Calculated properties

At the r2SCAN level, WP2 (010) (#36) (5.6 Å film) shows a density of states within about 0.2 eV of the Fermi energy of 0.664 states/eV per atom.
At the MACE-MPA-0 (machine-learned potential) level, Y2CoAgSb2 (#160) shows a shear modulus (VRH average) of 35.62 GPa, a VRH-averaged elastic modulus E of 92.60 GPa, a C11 of 123.6 GPa, a C12 of 60.80 GPa, a C13 of 50.02 GPa and a C33 of 125.4 GPa.
At the PET-OMat-S (machine-learned potential) level, Bi substituting for Ge (site 2 of 6) in PbSi5Ge6 (#156) (1 in 18) shows a ΔE_sub of 1.27 eV.
At the r2SCAN+rVV10 level, GeSb2Se2Te2 (#160) shows a calculated occupied-unoccupied gap of 0.000 eV.
According to PW91, NbRu2Al (110) (#123) (8.8 Å film) (remark: doubtful) has a density of states within about 0.2 eV of the Fermi energy of 0.571 states/eV per atom.
At the PBE+D3(BJ) level, TaMoSSe3 (#156) shows a length of lattice vector a of 3.319 Å and a lattice constant c of 12.50 Å.
According to rev-vdW-DF2, a sheet of 2H-WSSe (P63mc) (1 layer) (remark: doubtful) has an electron affinity (EA) of 4.21 eV.
Measurements on Tl (P63/mmc) find a volume of 28.57 Å³/atom (297 K, diffraction). At the CHGNet 0.3.0 (machine-learned potential) level, Tl (#194) shows a V/N of 31.5 Å³ per atom.
At the PBEsol level, As substituting for Si in NiSi2 (Immm) (under +2% of biaxial strain in the (110) plane, 1 in 16) shows a density of states within about 0.4 eV of the Fermi energy of 0.293 states/eV per atom.
According to PW91, the (11-20) surface of Mg2SSe (P3m1) (6.2 Å film) has a valence band maximum below the vacuum level of 6.14 eV.
At the PBEsol level, a substitutional In atom in hexagonal close-packed Al (1 in 48) (remark: doubtful) shows a density of states within about 0.4 eV of the Fermi energy of 0.395 states/eV per atom.
At the HSE06 level, Ge substituting for Sn in Mg2SnSiN4 (#82) (1 in 4) shows a calculated widest gap in the density of states around E_F of 3.660 eV and a calculated occupied-unoccupied gap of 3.660 eV.
At the r2SCAN+D3(BJ) level, ScCu2GaO4 (11-20) (#164) (7.7 Å film) shows a valence band maximum below the vacuum level of 4.31 eV.
According to HSE06@PBE, rock-salt LuN (001) (4.7 Å film) has a valence band maximum below the vacuum level of 3.81 eV.
According to PBE, CsTlI2Br (#123) has a formation enthalpy of -1.07 eV atom⁻¹.
At the PBEsol level, CaGe2 (10-10) (#186) (10.4 Å film) shows a mean nearest-neighbour (NN) spacing of 2.644 Å, a height difference between the highest and lowest nuclei in the film of 9.887 Å and a minimum interatomic distance of 2.458 Å.